DFT results

1. PbZr2Sr3O9 (P4/mmm): SevenNet-l3i5 (machine-learned potential) (remark: without LO-TO splitting) highest optical phonon frequency at Γ 733 cm^-1
2. Nb2Ta2CN3 (P-6m2), under biaxial strain of -0.8% in the (0001) plane: SCAN (remark: doubtful) D(E) averaged from about 0.2 eV below to about 0.2 eV above E_F 0.373 states/eV per atom
3. ordered Sc0.5Al0.5N (R3m), under biaxial strain of +0.75% in the (10-10) plane: PBEsol (remark: doubtful) directional harmonic mean hole mass ⟨1/m_h*⟩⁻¹ 2.166 m₀
4. InNiCo2 (I4/mmm), (001) in-plane biaxial strain of +2.4%, no out-of-plane cell relaxation: r2SCAN total magnetic moment per atom 0.98 μB/atom
5. In3CoSr2 (P63/mmc): PBE V/N 26.2 A^3/atom
6. SiO2 (I4/mmm), -2% uniaxial strain along [100]: PET-OMAD-S (machine-learned potential) energy relative to the unstrained structure 0.064 meV per atom, applied uniaxial stress (σ > 0 for tension) -0.133 GPa
7. MnCdSSe (Cm), under biaxial strain of -1.5% in the (001) plane: optB88-vdW calculated band gap 0.48 eV
8. TiFeLa2O6 (P4/mmm): MACE-MPA-0 (machine-learned potential) V/N 12.4 A^3/atom
9. C (Ia-3), -2.4% biaxial strain in the (110) plane: r2SCAN (remark: doubtful) energy relative to the unstrained structure 24.98 meV per atom
10. SnZrPb2O6 (P4/mmm): mBJ m_e* 0.33 m₀
11. SnSSe, two-dimensional structure, biaxial in-plane strain ε = +1.5%: r2SCAN+D3(BJ) (remark: doubtful) directional harmonic mean hole mass ⟨1/m_h*⟩⁻¹ 1.008 m₀
12. Al2In5N7 (C2), under biaxial strain of +1.6% in the (001) plane: PBEsol V/N 14.1 A^3/atom
13. TiMnSi2 (P21), +1% uniaxial strain along [001]: r2SCAN D(E) averaged from about 0.2 eV below to about 0.2 eV above E_F 0.499 states/eV per atom, electron spin polarization in an energy window around E_F 10.98 %, maximum local spin moment 1.745 μ_B
14. AlSc5N6 (R32): PBEsol calculated band gap 0.55 eV
15. Al6Cu3IrRu4 (Amm2), under biaxial strain of +1% in the (001) plane: r2SCAN longest Al bond length in the first coordination shell 3.203 Å, strain perpendicular to the (001) plane -0.757 %
16. hcp Sn, under 1.5 GPa: BLYP (remark: without LO-TO splitting) highest optical phonon frequency at Γ 76 cm^-1 [experiment: Sn (β-Sn, I41/amd) at ambient pressure: highest zone-centre phonon = 132.5 cm⁻¹ (Γ5 mode, neutron scattering)]
17. ZrTe2, two-dimensional structure, biaxial in-plane strain ε = +1.5%: PBE (remark: without LO-TO splitting) highest optical phonon frequency at Γ 205 cm^-1
18. CrN (I4/mmm), under uniaxial strain of +2% in the [001] direction: PBEsol total magnetic moment per atom 0.00 μB/atom
19. TaC (F-43m): r2SCAN D(E) averaged from about 0.2 eV below to about 0.2 eV above E_F 0.321 states/eV per atom, mean magnitude of the group velocity on the Fermi surface 7.570 10⁵ m/s, shear modulus (VRH average) 90.65 GPa, E_VRH 241.2 GPa, energy difference ΔE vs. the rock salt (B1) structure 486.2 meV per atom [experiment: TaC (B1, Fm-3m): shear modulus = 220 GPa (300 K); TaC (Fm-3m): Young's modulus = 560 GPa]
20. NaH (Fm-3m), +0.5% biaxial strain in the (001) plane: PBEsol lowest Γ-point phonon frequency excluding acoustic modes (imaginary reported as negative) 502.3 cm^-1, mean high-frequency relative permittivity 3.259, directionally averaged long-wavelength refractive index 1.805, birefringence (n_e − n_o) -0.004 [experiment: unstrained NaH (B1, Fm-3m): refractive index = 1.47 (at 589 nm)]
21. HfSeTe (P21/m): optB86b-vdW (remark: doubtful: it includes the strain energy of another functional's geometry) ΔE vs. P3m1 order 4.595 meV per atom
22. MnSb (Cmcm): PBEsol V/N 18.3 A^3/atom [experiment: MnSb (P63/mmc): volume = 21.26 Å³/atom (diffraction)]
23. TiCaO3 (Pm-3m), lattice fixed to that of SrTiO3: PBEsol (remark: without LO-TO splitting) highest optical phonon frequency at Γ 538 cm^-1
24. ZrHf3CN3 (R3m): PBE unit-cell parameter a 3.240 Å, c 31.75 Å, mass density 11.75 g cm⁻³, mean NN distance 2.269 Å, shortest bond length from Zr to its first coordination sphere 2.304 Å, longest Zr bond length in the first coordination shell 2.357 Å